MgMo2O4 (space group Fd-3m)
functional: HSE06
calculated band-gap energy: 2.62 eV

Fe3Rh4In (space group I4/mmm)
functional: r2SCAN
calculated band-gap energy: 0.00 eV

Pb3S (space group P4/nmm), no spin
functional: r²SCAN+rVV10
calculated band-gap energy: 0.00 eV

Ga5Ge2 (space group Aea2)
functional: r2SCAN
calculated band-gap energy: 0.79 eV

V2O5 (space group Cm)
functional: HSE06
calculated band-gap energy: 1.47 eV
experimental value: V2O5 (Pmmn): band gap 2.06 eV (powder, diffuse reflectance)

β-cristobalite SiO2 (space group I-42d)
functional: an optimally tuned hybrid
calculated band-gap energy: 10.27 eV
experimental value: SiO2 (quartz, P3121): band gap 9.0 eV (approximate)

MnCN2 (space group R-3m)
functional: HSE06
calculated band-gap energy: 3.33 eV
experimental value: band gap 3.4 eV (powder, 295 K, N K-edge X-ray emission and absorption)

Cs6BaCl8 (space group Fm-3m)
functional: HSE06
calculated band-gap energy: 6.20 eV

La4SbO4I (space group P-1)
functional: r²SCAN+D4
calculated band-gap energy: 1.75 eV

NbIn5Al (space group Pm)
functional: r2SCAN
calculated band-gap energy: 0.00 eV

Zr2SBr2 (space group R-3m)
functional: r²SCAN+D4
calculated band-gap energy: 0.00 eV

La6NbNi (space group Pmma)
functional: r2SCAN
calculated band-gap energy: 0.00 eV